First-principles data

- CaPtAl₄ (space group P2₁/m, no. 11), lead replacing aluminum (4-fold site), 1-in-16 replacement: PBEsol density of electronic states g(E) within roughly 0.4 eV on either side of the Fermi level 0.310 states/eV per atom
- Zr₈N₃O₂ (space group C2/m, no. 12): HSE06 (remark: doubtful: it includes the strain energy of another functional's geometry) formation energy from the elements -1.73 eV per atom
- TiW (space group Cmme), (110) surface, 5.1 Å film: BEEF-vdW calculated energy gap 0.00 eV
- Zr₅TiC₆ (space group C2/m, no. 12): r2SCAN+SOC density of electronic states g(E) within roughly 0.4 eV on either side of the Fermi level 0.138 states/eV per atom
- RbCuCl3 (space group C2/c), neutral Cl interstitial, 40-atom cell: HSE06 (remark: doubtful: the result may have an error that comes from the set-up or the analysis) calculated largest Eg near the Fermi energy 1.565 eV
- MnCN2 (space group R-3m), Ge substituting for N, 1 in 16: AK13 net spin magnetization integrated over the cell 1 Bohr magnetons, highest spin moment of any atom 4.581 Bohr magnetons
- Sr₃Zn₂Sn₄ (110) (space group C2/m, no. 12), 8.7 Å thin film: PBEsol specific surface energy 0.67 J/m2
- ZrNb₂Mo (space group P4/mmm, no. 123): MACE-MPA-0 (machine-learned potential) C44 11.36 GPa, Poisson's ratio (Voigt–Reuss–Hill average) 0.420, longitudinal sound velocity vl (polycrystalline) 4.858 km/s, shear sound speed (polycrystalline) 1.808 km/s, ΘD (elastic) 230.8 K
- Cs3RbF8 (space group Immm): PET-MAD-S 1.6 (machine-learned potential) B0 18 GPa
- TaNbSn₂S₄Se₄ (space group P-1, no. 2): r2SCAN+SOC density of electronic states g(E) within roughly 0.4 eV on either side of the Fermi level 0.342 states/eV per atom
- 1T-PtS₂ (space group P-3m1, no. 164): GFN1-xTB (tight binding) mean atomic volume 16.1 Å3/atom [experimental value: volume = 18.26 Å³/atom (diffraction)]
- Nb2MoCN2 (space group P3m1), neutral N-on-C antisite, 24-atom cell: r2SCAN average outward displacement of the defect's nearest neighbors 0.000 Å, largest displacement magnitude among host-lattice atoms 0.010 Å